{"compound": "Co10NiCu", "space_group": "P3m1", "system": "-0.8% biaxial strain in the (0001) plane", "method": "DFT-PBE", "strain perpendicular to the (0001) plane [%]": 0.438}
{"compound": "Ge3As5", "space_group": "R3m", "system": "pressure: 1 GPa", "method": "DFT (r2SCAN)", "remark": "doubtful: it relaxed to a cell whose proportions differ from the given one's by over 8%", "cell volume per atom [Å³/atom]": 21}
{"compound": "MgHgSe2", "space_group": "P3m1", "method": "PET-MAD-S 1.6 (machine-learned potential)", "ΔHf [eV atom⁻¹]": -0.9}
{"compound": "In2BSb3", "space_group": "Imm2", "method": "DFT-PBEsol", "lowest Γ-point phonon frequency excluding acoustic modes (imaginary reported as negative) [cm^-1]": 32.42}
{"compound": "ScAlO3", "space_group": "P4/mbm", "method": "PW91", "me* [m₀]": 0.81}
{"compound": "Ti4VCN4", "space_group": "Immm", "system": "-1% (001) biaxial strain", "method": "LAK", "theoretical E_gap [eV]": 0.0}
{"compound": "HfMoCN", "space_group": "R3m", "method": "DFT-PBE", "ΔHf [eV atom⁻¹]": -0.8}
{"compound": "Cu2CoSiS4", "space_group": "I-42m", "system": "+1.6% (001) biaxial strain", "method": "SevenNet-0 (machine-learned potential)", "cell volume per atom [Å³/atom]": 18, "observed": "unstrained Cu2CoSiS4 (I-42m): volume = 17.87 Å³/atom (diffraction)"}
{"compound": "Ga8TeSe7", "space_group": "P3m1", "method": "PBE+D3(BJ)", "theoretical E_gap [eV]": 0.6}
{"compound": "Co-Cu compound Co3Cu2", "space_group": "P3m1", "system": "+2% (0001) biaxial strain", "method": "DFT (r2SCAN)", "near-Fermi-level density of states (DOS, window half-width ≈ 0.2 eV) [states/eV per atom]": 0.633, "near-EF spin polarization [%]": -55.14, "largest on-site spin moment [Bohr magnetons]": 1.970}
{"compound": "ordered Hf0.5Zr0.5N", "space_group": "Fdd2", "method": "DFT-PBEsol", "near-Fermi-level density of states (DOS, window half-width ≈ 0.4 eV) [states/eV per atom]": 0.254, "energy difference ΔE with respect to the P-6m2 ordered configuration [meV per atom]": 0.698}
{"compound": "Li4TaCo3O8", "space_group": "R-3m", "system": "-3% uniaxial strain along [0001]", "method": "CHGNet 0.3.0+D3(BJ) (machine-learned potential)", "cell volume per atom [Å³/atom]": 9}